Computed values

When awaruite (Ni3Fe) is calculated with r2SCAN, the average volume per atom is 10.8 Å^3/atom. In experiments on it, the volume is 11.14 Å³/atom (diffraction).
We ran HSE06 on PdPt4Ni3 intermetallic in I4/mmm, no. 139 ((110) biaxial strain, ε = +1.5%) and found that its density of states N(E) averaged over approximately EF ± 0.2 eV is 0.418 states/eV per atom, its degree of spin polarisation around EF is -35.01 % and its largest local spin magnetic moment μ_spin is 1.408 Bohr magnetons.
When ZnTi2O4 in Fd-3m (-1% biaxial strain in the (111) plane) is calculated with GFN1-xTB (tight binding), the density of states N(E) averaged over approximately EF ± 0.4 eV is 1.263 states/eV per atom, the energy difference ΔE with respect to the unstrained lattice is 0.790 meV/atom and the mean biaxial stress (tension positive) is -1.543 GPa.
When the zirconium ruthenium silicide ZrRuSi in Pnma, no. 62 is calculated with MACE-MPA-0 (machine-learned potential), the average volume per atom is 16.5 Å^3/atom. Experiment gives ZrRuSi (P-62m) a volume of 15.78 Å³/atom (diffraction).
We ran LDA on Ag3InSnBi intermetallic in R3, no. 146 (applied [0001]–[1-100] shear of +1.5%) and found that its density of states N(E) averaged over approximately EF ± 0.2 eV is 0.365 states/eV per atom.
When the silver cobalt iodide Ag2CoI4 in P-42m, no. 111 (parallel spin configuration) is calculated with HSE06, the magnetic moment is 0.43 μB per atom.
We ran rev-vdW-DF2 on GaAlNSb in Pmn2_1, no. 31 and found that its formation energy from the elements is -0.20 eV per atom.
When the molybdenum zirconium sulfide Mo4ZrS10 in P-3m1, no. 164 is calculated with TASK, the calculated band gap is 0.00 eV.
When MnP-type PdGe in Pnma is calculated with vdW-DF, the density of states N(E) averaged over approximately EF ± 0.2 eV is 0.254 states/eV per atom.
We ran r2SCAN on Ru9Co intermetallic in P-6m2, no. 187 and found that its density of states N(E) averaged over approximately EF ± 0.2 eV is 0.838 states/eV per atom, its degree of spin polarisation around EF is -5.50 % and its largest local spin magnetic moment μ_spin is 1.770 Bohr magnetons.
We ran rev-vdW-DF2 on WNb3S7Te in Pm, no. 6 and found that its formation energy from the elements is -1.04 eV per atom.
We ran SevenNet-l3i5 (machine-learned potential) on Y8Ni intermetallic in P-62m, no. 189 and found that its formation energy from the elements is -0.06 eV per atom.
We ran LDA on zinc-blende HgS (uniaxial strain ε = -1.2% along [111]) and found that its energy difference ΔE with respect to the unstrained lattice is 0.594 meV/atom and its uniaxial stress (tension positive) is -0.648 GPa.
When the scandium copper silver oxide Sc2CuAgO4 in C2/m, no. 12 (at p = 1.5 GPa) is calculated with PBEsol, the average electron effective mass is 0.67 m0.
We ran rev-vdW-DF2 on TaSn3Se6Te2 in P-6m2, no. 187 and found that its density of states N(E) averaged over approximately EF ± 0.4 eV is 0.521 states/eV per atom.
We ran LDA on Co in Fm-3m, no. 225 (ε = -3% along [001], all other strain components zero) and found that its density of states N(E) averaged over approximately EF ± 0.2 eV is 1.423 states/eV per atom, its average Fermi velocity is 3.201 10⁵ m/s, its degree of spin polarisation around EF is -32.22 %, its largest local spin magnetic moment μ_spin is 1.451 Bohr magnetons and its uniaxial stress (tension positive) is -11.93 GPa. In experiments on Co (cubic close-packed (fcc), nanocrystalline, Fm-3m), the ordered moment is 1.8 μB (film, 21.6 nm, for Co, 300 K, SQUID magnetometry).
We ran HSE06 on Sc2SbSe in R-3m, no. 166 and found that its calculated band gap is 0.00 eV.
We ran SCAN+rVV10 on ZnMoN2 in P-6m2 (remark: doubtful: it includes the strain energy of another functional's geometry) and found that its ΔE vs. P63/mmc order is 342.3 meV/atom.
We ran CHGNet 0.3.0 (machine-learned potential) on ZrFeCo4 intermetallic in F-43m, no. 216 ((001) biaxial strain, ε = -3.6%) and found that its energy difference ΔE with respect to the unstrained lattice is 19.94 meV/atom and its mean biaxial stress (tension positive) is -7.423 GPa.
When the tin germanide SnGe11 in C222, no. 21 ((010) biaxial strain, ε = -1%) is calculated with rVV10, the density of states N(E) averaged over approximately EF ± 0.4 eV is 0.051 states/eV per atom.
We ran PBEsol on the silver indium selenide AgInSe2 in R-3m, no. 166 (in the AgBiSe2 lattice) and found that its calculated band gap is 0.00 eV. When unstrained AgInSe2 (chalcopyrite, I-42d) is measured, the band gap is 1.24 eV (direct).
We ran HSE06+D3 on 4H-GaSe (uniaxial strain ε = -2.4% along [1-100]) and found that its average lateral strain is 0.744 %.
When AgAlS2 in P3m1 is calculated with WC, the calculated band gap is 1.66 eV. In the lab, AgAlS2 (chalcopyrite, I-42d) shows a band gap of 3.13 eV.
When NiCu7 intermetallic in I4/mmm, no. 139 is calculated with GFN1-xTB (tight binding) (remark: without LO-TO splitting), the ω_max(Γ) is 147 1/cm.
When HfMo5 intermetallic in Cmmm, no. 65 (in the VMo5 lattice) is calculated with PET-OMat-S (machine-learned potential), the G_VRH is 109.1 GPa, the Hill-averaged Young's modulus is 291.9 GPa, the Poisson's ratio (Voigt–Reuss–Hill average) is 0.337, the polycrystalline longitudinal sound velocity is 6.124 km/s, the polycrystalline transverse sound velocity is 3.035 km/s and the Debye characteristic temperature from elastic data is 407.8 K.
We ran HSE06 on GeSi2 in P-3m1, no. 164 ((0001) biaxial strain, ε = +2.4%) and found that its average volume per atom is 21.8 Å^3/atom.
When Li2AgAsSeS3 in Cm, no. 8 ((100) biaxial strain, ε = +2.4%) is calculated with PBEsol, the average volume per atom is 21.8 Å^3/atom.
When Au4MnSe4 in I-42m is calculated with r²SCAN+rVV10, the formation energy from the elements is -0.03 eV per atom.
When CoNi5In2 intermetallic in I4/mmm, no. 139 is calculated with PBEsol, the formation energy from the elements is 0.00 eV per atom.
When IrCoNi4Al6 intermetallic in I4mm, no. 107 is calculated with OFR2, the average volume per atom is 11.9 Å^3/atom.
When Mg2Ta2O7 in C2/m (-1% uniaxial strain along [100]) is calculated with r2SCAN, the calculated band gap is 4.36 eV.
When ordered Sc0.2Al0.8N in Immm, no. 71 ((001) biaxial strain, ε = -3.6%) is calculated with r2SCAN, the average volume per atom is 8.4 Å^3/atom.